Simulation summary

BGa4NP4 [Cm] / GGA-PBEsol / hole mass (harmonic mean over directions): 0.236 m_e
CdS6Zn5 [Cm], neutral Zn monovacancy (site 4 of 5), supercell of 24 atoms / HSE12 / calculated widest gap near the Fermi level: 2.466 eV / calculated gap between filled and empty levels: 0.000 eV / net spin moment of the cell: 2 μB / largest spin moment on one atom: 0.385 μB
MgZn2-type EuMg2 / GGA-PBEsol / volume: 27.9 Å³ per atom [observed: volume 30.59 Å³/atom (diffraction)]
Ge4Te3Se [R-3m] / SCAN+rVV10 (remark: doubtful: it includes the strain energy of another functional's geometry) / formation energy: -0.05 eV per atom
(110)-oriented AuCaPtSr surface [F-43m], thickness t = 10.2 Å / LDA (remark: doubtful) / density of states within about 0.2 eV of the Fermi level: 0.464 states/eV per atom
Nb2In5 [P4/mbm] / r2SCAN+D3(BJ) / density of states within about 0.4 eV of the Fermi level: 0.404 states/eV per atom
AgIrO6Pd2 [R3] / GGA-PBEsol / bulk modulus: 164 GPa
(100)-oriented Ir2Pt surface [I4/mmm], thickness t = 8.2 Å / r²SCAN / mean distance to the nearest neighbour: 2.608 Å / distance between the film's outermost nuclei: 6.616 Å / shortest distance between two atoms: 2.546 Å
rutile tin(IV) oxide [P42/mnm] / MVS / calculated widest gap near the Fermi level: 2.060 eV / calculated gap between filled and empty levels: 2.060 eV [observed: band gap 3.8 eV (rutile, powder, UV-vis-NIR diffuse reflectance)]
Cu3PtZn [C2/m] / r²SCAN / lattice constant a: 8.227 Å / lattice constant b: 3.730 Å / lattice constant c: 8.307 Å / density: 11.76 g/cm³ / mean distance to the nearest neighbour: 2.563 Å / β of the conventional cell: 90.21 °
SrPtSb [P-6m2], neutral H interstitial, 24-atom cell / AM05 / density of states within about 0.4 eV of the Fermi level: 0.489 states/eV per atom
Ag12SnZn3 [P4/mmm], neutral Ar at an interstitial site, supercell of 32 atoms / r²SCAN / largest shift of a host atom: 1.250 Å
As3Au5Ba2 [C222], Pb-on-Au substitution (site 4 of 4), site fraction 1/15 / GGA-PBEsol / lattice constant a: 6.966 Å / lattice constant b: 6.949 Å / lattice constant c: 9.772 Å / mean distance from the doped site to its 5 nearest neighbours: 2.908 Å / change in volume per atom: 1.717 %
SrLa2, (110) film, about 8 Å thick, with Ca for the outermost Sr / HSE / density of states within about 0.2 eV of the Fermi level: 1.117 states/eV per atom
I6LuSb [C2], ultrathin sheet, 2L / r2SCAN+D3(BJ) / cleavage energy: 0.18 J/m²
Nb5Ni, slab model of the (010) surface, ~13 Å thick ({110} of the parent cubic lattice) / GGA-PBEsol / density of states within about 0.2 eV of the Fermi level: 1.184 states/eV per atom